cubic antiperovskite Ca3GeO, barium-on-calcium substitution, 1 in 21 | mBEEF | calculated widest gap near the Fermi level 0.282 eV | calculated gap between filled and empty levels 0.282 eV; vs expt.: Ca3GeO (Imma): optical gap = 0.8 eV (from a Tauc plot for a direct gap, at room temperature, by diffuse reflectance, on a pressed powder)
FeSO4 (ferrous sulfate) in Pnma, No. 62 | HSE06 hybrid DFT | calculated widest gap near the Fermi level 4.013 eV | calculated gap between filled and empty levels 4.013 eV | largest spin moment on one atom 3.569 μB; vs expt.: FeSO4 (orthorhombic, Cmcm): ordered moment = 4.1 μB (for Fe, 4.2 K)
BaMg2S3 in Immm, No. 71 | BEEF-vdW | calculated widest gap near the Fermi level 2.220 eV | calculated gap between filled and empty levels 2.220 eV
AgCaLaSe3 in P21/m, No. 11, neutral silver vacancy defect, 24-atom cell | HSE06 hybrid DFT | calculated widest gap near the Fermi level 1.408 eV | calculated gap between filled and empty levels 0.000 eV
Cl6KNiRh in P312, No. 149, neutral interstitial krypton, 27-atom cell | HSE06 hybrid DFT | calculated widest gap near the Fermi level 3.461 eV | calculated gap between filled and empty levels 3.461 eV | net spin moment of the cell 6 μB | largest spin moment on one atom 1.666 μB
FeLa2LiO6 in R-3, No. 148, sulfur-on-oxygen substitution, 16.7% S | HSE06 hybrid DFT (remark: not the ground state) | calculated widest gap near the Fermi level 0.938 eV | calculated gap between filled and empty levels 0.938 eV | net spin moment of the cell 3 μB | largest spin moment on one atom 3.048 μB
SrSiO3 in Pna21, Sb substituting for Si, 1 in 8 | DD-PBE0 (remark: doubtful) | calculated widest gap near the Fermi level 4.262 eV
Pb4Se3Sn2Te3 in P1, No. 1 | HSE06 hybrid DFT | calculated widest gap near the Fermi level 0.523 eV | calculated gap between filled and empty levels 0.523 eV
orthorhombic BaSi2 in Pnma, F substituting for Si (site 1 of 3), 3.12% F | HSE06 hybrid DFT | calculated widest gap near the Fermi level 0.785 eV | calculated gap between filled and empty levels 0.785 eV | net spin moment of the cell 1 μB; vs expt.: undoped BaSi2 (Pnma): band gap = 1.3 eV
W3MoS7Te in P3m1 | HSE06+D3(BJ) | calculated widest gap near the Fermi level 0.733 eV | calculated gap between filled and empty levels 0.733 eV
calcium titanate-type magnesium aluminate, lead-on-magnesium substitution, 1 in 6 | HSE06 hybrid DFT | calculated widest gap near the Fermi level 4.495 eV | calculated gap between filled and empty levels 4.495 eV
MgIn2Se4 (magnesium indium selenide) in I-42m, No. 121, sulfur-on-selenium substitution, 12.5% S | LMBJ | calculated widest gap near the Fermi level 2.132 eV | calculated gap between filled and empty levels 2.132 eV
MgPSe3, Si substituting for P in a sheet, 7.14% Si | HSE06 hybrid DFT | calculated widest gap near the Fermi level 2.819 eV | net spin moment of the cell 1 μB | largest spin moment on one atom 0.108 μB
BiCa2K2Sb in P4mm, No. 99 | DD-r2SCANH | calculated widest gap near the Fermi level 2.383 eV | calculated gap between filled and empty levels 2.383 eV
Al5InP6 in C222, No. 21, neutral phosphorus vacancy defect (next to 3 Al and 1 In), 24-atom cell | SOGGA11-X | calculated widest gap near the Fermi level 1.770 eV | calculated gap between filled and empty levels 0.000 eV
ZnMoO4 in P2/c, Mg substituting for Mo, 1 in 4 | HSE06 hybrid DFT | calculated widest gap near the Fermi level 0.978 eV | calculated gap between filled and empty levels 0.000 eV | net spin moment of the cell 4 μB | largest spin moment on one atom 0.853 μB; vs expt.: undoped ZnMoO4 (wolframite, P2/c): band gap = 3.22 eV